VNb2 (space group I4/mmm) | HISS (remark: without LO-TO splitting) | highest zone-center phonon: 216 cm-1
MgCd2S2Se (space group Imm2), at 3 GPa | PET-MAD-S 1.6+D3(BJ) (machine-learned potential) (remark: without LO-TO splitting) | highest zone-center phonon: 377 cm-1
Ni2STe (space group P-4m2) | DFT (r2SCAN) (remark: without LO-TO splitting) | highest zone-center phonon: 410 cm-1
ZrRhNiCu (space group Pmmm), +3% uniaxial strain along [001] | hybrid DFT (HSE06) (remark: without LO-TO splitting) | highest zone-center phonon: 222 cm-1
Pb4MgS3Se2 (space group I4mm) | PET-OMat-S (machine-learned potential) (remark: without LO-TO splitting) | highest zone-center phonon: 263 cm-1
Y2GeBr2 (space group R-3m) | r²SCAN+D3(BJ) (remark: without LO-TO splitting) | highest zone-center phonon: 230 cm-1
HfPdNi (space group I4mm) | PET-OMat-S (machine-learned potential) (remark: without LO-TO splitting) | highest zone-center phonon: 188 cm-1
ZrW2O8 (space group C2/m) | rVV10 (remark: without LO-TO splitting) | highest zone-center phonon: 1002 cm-1 [observed: ZrW2O8 (P213): highest zone-centre phonon 1030 cm⁻¹ (powder, 298 K, Raman)]
1T-titanium(IV) telluride, +3% shear strain between [1-100] and [11-20] | HSE06+D3(BJ) (remark: without LO-TO splitting) | highest zone-center phonon: 314 cm-1
Li3TaTe4 (space group P-43m) | DFT (PBEsol) (remark: without LO-TO splitting) | highest zone-center phonon: 367 cm-1
Zn5Se4Te (space group R3m) | Stillinger-Weber (force field) (remark: without LO-TO splitting) | highest zone-center phonon: 329 cm-1
RbKS5 (space group Cm), at 1.5 GPa | DFT (PBEsol) (remark: without LO-TO splitting) | highest zone-center phonon: 478 cm-1